- ordered Sc0.5In0.5N [C2/m], [001] axis strained uniaxially by +0.8%: PBE lattice parameter a 16.88 angstrom, b 3.258 angstrom, lattice parameter c 5.701 angstrom, theoretical density 6.301 g/cm³, mean NN distance 2.283 angstrom, minimum distance from Sc to its nearest neighbors 2.245 angstrom
- ordered Ga0.75Al0.25P0.75Sb0.25 [Amm2]: PBE lattice parameter a 4.019 angstrom, b 8.055 angstrom, lattice parameter c 11.40 angstrom, theoretical density 4.056 g/cm³, mean NN distance 2.422 angstrom
- Cu6InBi [Pmm2]: PBE lattice parameter a 4.263 angstrom, b 5.677 angstrom, lattice parameter c 5.141 angstrom, theoretical density 9.411 g/cm³, mean NN distance 2.615 angstrom, minimum distance from In to its nearest neighbors 2.780 angstrom
- neighborite (NaMgF3), (001) in-plane biaxial strain of +0.75%: r²SCAN lattice parameter a 5.520 angstrom, b 7.678 angstrom, lattice parameter c 5.292 angstrom, theoretical density 3.089 g/cm³, mean NN distance 2.043 angstrom, minimum distance from Mg to its nearest neighbors 1.982 angstrom; vs experiment: NaMgF3 (Pnma): a = 5.489, b = 7.669, c = 5.362 Å (300 K, diffraction, on the paper's own axes); unstrained NaMgF3 (orthorhombic perovskite (neighborite), Pnma): density 3.06 g/cm³
- Nb2C [P-3m1], [11-20] axis strained uniaxially by -0.75%: PBE lattice parameter a 3.134 angstrom, lattice parameter c 4.985 angstrom, theoretical density 7.789 g/cm³, mean NN distance 2.189 angstrom, minimum distance from C to its nearest neighbors 2.189 angstrom, longest C bond length in the first coordination shell 2.200 angstrom; vs experiment: unstrained Nb2C (Mo2C type, P-3m1): density 7.85 g/cm³ (x-ray); unstrained Nb2C (Mo2C type, pseudohexagonal, P-3m1): a = 3.128, c = 4.974 Å
- Pb2ZrSnO6 [R3m]: LDA lattice parameter a 5.775 angstrom, lattice parameter c 14.35 angstrom, theoretical density 8.656 g/cm³, mean NN distance 2.104 angstrom, longest Pb bond length in the first coordination shell 2.465 angstrom
- Sr2PbMgNb2O9 [P-3m1], at p = 5 GPa: PBE lattice parameter a 5.658 angstrom, lattice parameter c 6.930 angstrom, theoretical density 6.366 g/cm³, mean NN distance 2.131 angstrom, minimum distance from Mg to its nearest neighbors 2.031 angstrom, longest Mg bond length in the first coordination shell 2.031 angstrom
- ordered Ge0.5Si2.5N4 [Pm], [010] axis strained uniaxially by -1.5%: PBE lattice parameter a 7.740 angstrom, b 2.911 angstrom, lattice parameter c 7.763 angstrom, theoretical density 3.558 g/cm³, mean NN distance 1.745 angstrom, minimum distance from N to its nearest neighbors 1.723 angstrom
- ordered Ba0.5Ca0.5TiO3 [P4/mmm], at p = 8 GPa: PBEsol lattice parameter a 3.867 angstrom, lattice parameter c 7.714 angstrom, theoretical density 5.313 g/cm³, mean NN distance 2.073 angstrom, average distance from the Ba site to its 12 nearest neighbors 2.783 angstrom
- Eu5Zn2Ga7 [Cmcm]: PBE+U lattice parameter a 4.644 angstrom, b 11.02 angstrom, lattice parameter c 26.35 angstrom
- RbPbI2Br [P4/mmm], at 4 GPa: PBEsol lattice parameter a 5.957 angstrom, lattice parameter c 5.544 angstrom, theoretical density 5.287 g/cm³, mean NN distance 3.114 angstrom, minimum distance from Rb to its nearest neighbors 4.069 angstrom, longest Rb bond length in the first coordination shell 4.212 angstrom
- TaVN2 [P-6m2], (0001) in-plane biaxial strain of +2%: r²SCAN lattice parameter a 2.915 angstrom, lattice parameter c 5.491 angstrom, theoretical density 10.68 g/cm³, mean NN distance 2.152 angstrom, minimum distance from V to its nearest neighbors 2.131 angstrom, longest V bond length in the first coordination shell 2.131 angstrom
- ordered KTa0.5Nb0.5O3 [P4/mmm]: PBEsol lattice parameter a 3.986 angstrom, lattice parameter c 7.973 angstrom, theoretical density 5.873 g/cm³, mean NN distance 2.157 angstrom, minimum distance from Nb to its nearest neighbors 1.992 angstrom, longest Nb bond length in the first coordination shell 1.993 angstrom
- ScAs [Fm-3m], at p = 16 GPa: PBEsol lattice parameter a 5.176 angstrom, theoretical density 5.742 g/cm³, mean NN distance 2.588 angstrom, average distance from the As site to its 6 nearest neighbors 2.588 angstrom; vs experiment: ScAs (NaCl type, Fm-3m) at ambient pressure: a = 5.46 Å
- orthorhombic perovskite BaTiO3, at p = 3 GPa: PBE lattice parameter a 3.978 angstrom, b 5.733 angstrom, lattice parameter c 5.764 angstrom, theoretical density 5.891 g/cm³, mean NN distance 2.074 angstrom, minimum distance from O to its nearest neighbors 1.863 angstrom; vs experiment: BaTiO3 (Amm2): a = 3.99, b = 5.669, c = 5.682 Å (diffraction, on the paper's own axes); BaTiO3 (P4mm) at ambient pressure: density 6.04 g/cm³
- FeC2N2S2 [C2/m]: rev-vdW-DF2 lattice parameter a 10.48 angstrom, b 3.616 angstrom, lattice parameter c 6.068 angstrom, theoretical density 2.533 g/cm³, mean NN distance 1.424 angstrom, conventional unit cell angle β 101.3 deg; vs experiment: a = 10.63, b = 3.742, c = 6.168 Å (10 K, neutron powder diffraction, on the paper's own axes)